Simulation summary

Task: estimate the HSE06 result for Mg<sub>2</sub>HfSe<sub>4</sub> in Cmmm.
Answer: calculated bandgap energy 1.81 eV

As measured, GaPO4 (P3121) has a band gap of 7.1 eV.
Q: What does r²SCAN give for alpha-cristobalite GaPO<sub>4</sub>?
A: The calculated bandgap energy is 5.36 eV.

Task: estimate the HSE06 result for In<sub>2</sub>F<sub>3</sub> in C2/m.
Answer: calculated bandgap energy 1.57 eV

Task: estimate the HSE06 result for ZnPdF<sub>6</sub> in R-3.
Answer: calculated bandgap energy 3.87 eV

Q: What does r²SCAN give for SrScO in P2/m (spin-restricted)?
A: The calculated bandgap energy is 0.00 eV.

Task: estimate the r2SCAN+rVV10 result for rock salt MnS.
Answer: calculated bandgap energy 1.64 eV

Q: What does r2SCAN+U give for CsCuCoF<sub>6</sub> in C2/c?
A: The calculated bandgap energy is 0.56 eV.

Q: What does r²SCAN give for LiV2Cr2Co2B12 in Immm?
A: The calculated bandgap energy is 0.00 eV.

Task: estimate the r2SCAN+U+rVV10 result for CrSi<sub>2</sub>O<sub>5</sub> in C2/m.
Answer: calculated bandgap energy 2.73 eV

Task: estimate the r²SCAN result for Sc<sub>6</sub>SbO<sub>12</sub> in R-3.
Answer: calculated bandgap energy 0.00 eV

Task: estimate the r2SCAN+rVV10 result for Sr<sub>8</sub>CoBi<sub>3</sub>N<sub>3</sub> in P4/mmm.
Answer: calculated bandgap energy 0.00 eV

Q: What does r2SCAN+rVV10 give for YRuGaSb<sub>3</sub> in P4/nmm (spin-restricted)?
A: The calculated bandgap energy is 0.00 eV.

Q: What does r2SCAN+rVV10 give for Cs<sub>3</sub>RbPb<sub>2</sub>Sn<sub>2</sub> in P23?
A: The calculated bandgap energy is 1.02 eV.

Task: estimate the r2SCAN+rVV10 result for GaNbMoO<sub>7</sub> in Cm.
Answer: calculated bandgap energy 0.24 eV

Q: What does revTPSS give for CrB-type ScGa?
A: The calculated bandgap energy is 0.00 eV.

Q: What does HSE06 give for Ag<sub>2</sub>BiIO<sub>6</sub> in R3?
A: The calculated bandgap energy is 3.10 eV.